Mg₆Ag₅In intermetallic [Immm] by r2SCAN → interband contribution to ε2 at 3 eV 4.3, interband contribution to ε2 at 5 eV 1.9
cobalt germanide (CoGe) [P6/mmm] by r2SCAN (remark: metallic, and in good metals electrons carry most of the heat) → ratio of bulk to shear moduli (K/G) 1.68, speed of longitudinal sound waves 6.28 km/s, vt 3.61 km/s, mean sound velocity vm 4.01 km/s, Debye characteristic temperature 502 K, κL,min 1.3 W m⁻¹ K⁻¹ [experimental value: CoGe (P213): Debye temperature 403 K (calorimetric, T^3 term of the low-temperature heat capacity)]